DFT (PBEsol) run on La5TlSeS3 (Cm) finished: theoretical bandgap = 0.00 eV
PET-OMAD-S (machine-learned potential) run on La₃Mo₂WN₆ (C2/m, No. 12) finished: Voigt–Reuss–Hill shear modulus = 72.17 GPa, isotropic Young's modulus in the Voigt–Reuss–Hill (VRH) scheme = 182.2 GPa, maximum zone-centre vibrational frequency of the computational cell = 731.2 cm-1, mixing enthalpy with respect to P4/mmm LaMoN₂ and P4/mmm LaWN₂ = -1.959 meV atom⁻¹, VRH Poisson's ratio = 0.262, longitudinal acoustic velocity (polycrystalline average) = 5.131 km/s
r2SCAN meta-GGA run on Ti₄CuAl₅ (P3m1, No. 156), cadmium incorporated on the aluminum sublattice (Cd_Al) (site 4 of 5), 1/20 substitution finished: density of states N(E) averaged over approximately E_F ± 0.4 eV = 0.713 states/eV per atom
r2SCAN+SOC run on Ti₆CuTe₂ (P6̄2m, No. 189), (101̄0) surface, 18.3 Å slab (remark: doubtful: it includes the strain energy of another functional's geometry) finished: γ_surf = 1.42 J/m^2
r2SCAN+rVV10 run on LuRh₂ Laves phase, ruthenium incorporated on the rhodium sublattice (Ru_Rh), 1/16 substitution finished: density of states N(E) averaged over approximately E_F ± 0.4 eV = 0.695 states/eV per atom
PBEsol+DMFT run on MnRhCl₆ (C2, No. 5), freestanding sheet, 2L finished: long-time d-shell moment in the paramagnet (maximum over sites) = 4.060 Bohr magnetons, largest instantaneous d-shell magnetic moment = 4.145 Bohr magnetons
HSE06 hybrid DFT run on TiCoGe (Pnma, No. 62), (1 0 0) surface, 9.2 Å slab (remark: doubtful: it includes the strain energy of another functional's geometry) finished: γ_surf = 2.12 J/m^2
MS1 run on BaRhPtIn2 (P4/nmm), neutral Ba vacancy, 30-atom cell, from the pure elements (remark: doubtful: it includes the strain energy of another functional's geometry) finished: E_form = 3.71 eV
r2SCAN meta-GGA run on Ca2Ag (Pnma), (110) surface, 3.5 Å film finished: E_vac − E_F = 2.69 eV
HSE12 run on Mg₂NiAl₃ (P6₃/mmc, No. 194) finished: density of states N(E) averaged over approximately E_F ± 0.4 eV = 0.233 states/eV per atom
r2SCAN meta-GGA run on WPd₂Ag (P4/mmm, No. 123), (1 1 0) surface, 5.9 Å slab finished: density of states N(E) averaged over approximately E_F ± 0.2 eV = 0.481 states/eV per atom
r2SCAN meta-GGA run on orthorhombic LaFeO3 (Pnma), Ba substituting for La, 1 in 8 finished: density of states N(E) averaged over approximately E_F ± 0.4 eV = 0.213 states/eV per atom, spin polarization near the Fermi level = -11.01 %, net spin magnetic moment per cell = 38.38 Bohr magnetons, largest single-site spin moment (m_max) = 3.951 Bohr magnetons
r2SCAN meta-GGA run on Cs₂SiH₆ (Fm3̄m, No. 225), (1 1 0) surface, 8.9 Å slab finished: theoretical E_g^dir = 2.842 eV
MACE-MPA-0 (machine-learned potential) run on CsCl-type PdAl, antimony incorporated on the palladium sublattice (Sb_Pd), 1/16 substitution finished: substitution energy = 3.59 eV
r2SCAN meta-GGA run on Hf₄AlC₂Te (P6̄m2, No. 187), neutral aluminum antisite on the hafnium site (Al_Hf) (site 1 of 2), supercell size: 32 atoms, reference: pure elements finished: E_form = 2.53 eV
r2SCAN meta-GGA run on YSc₃Ni₄ (R3̄m, No. 166), neutral scandium antisite on the nickel site (Sc_Ni) (11-fold site), 32-atom simulation cell finished: density of states N(E) averaged over approximately E_F ± 0.4 eV = 0.713 states/eV per atom
N12 run on Ti₃Ru₄Zn (R3̄m, No. 166) finished: density of states N(E) averaged over approximately E_F ± 0.2 eV = 0.623 states/eV per atom
PET-OMAD-S (machine-learned potential) run on SrCa₂Al (P4/mmm, No. 123), neutral vacancy on the strontium sublattice (V_Sr), supercell size: 32 atoms, reference: pure elements finished: E_form = 0.49 eV
r2SCAN meta-GGA run on Nb₃B₄ (Immm, No. 71), (0 1 0) surface, 6.6 Å slab finished: E_vac − E_F = 4.43 eV [experiment: Nb3B4 (Immm): work function = 3.89 eV (298 K)]
SCAN+rVV10 run on CrSi (P4/nmm), (001) surface, 10.3 Å film finished: density of states N(E) averaged over approximately E_F ± 0.2 eV = 0.532 states/eV per atom, spin polarization near the Fermi level = 19.11 %, largest single-site spin moment (m_max) = 3.102 Bohr magnetons
DFT (PBEsol) run on NaSO₄ (P1̄, No. 2) finished: average volume per atom = 13.0 Å^3/atom [experiment: volume = 12.66 Å³/atom (150 K, diffraction)]
r2SCAN meta-GGA run on HfNi₇Mn₈ (I4/mmm, No. 139), dopants on nearby sites finished: shortest Hf–Hf distance = 2.857 angstrom
WC run on Rb₃AuI₂ (I4/mmm, No. 139), (1 0 0) surface, 7.6 Å slab (remark: doubtful: it includes the strain energy of another functional's geometry) finished: γ_surf = 0.20 J/m^2
HSE06 hybrid DFT run on wurtzite gallium arsenide (P6₃mc, No. 186), tungsten incorporated on the gallium sublattice (W_Ga), 1/24 substitution (remark: doubtful: the k-mesh, or the interpolation on it, may be too coarse) finished: theoretical largest gap near E_F = 1.140 eV, net spin magnetic moment per cell = 3 Bohr magnetons, largest single-site spin moment (m_max) = 1.661 Bohr magnetons [experiment: undoped GaAs (F-43m): band gap = 1.35 eV (direct)]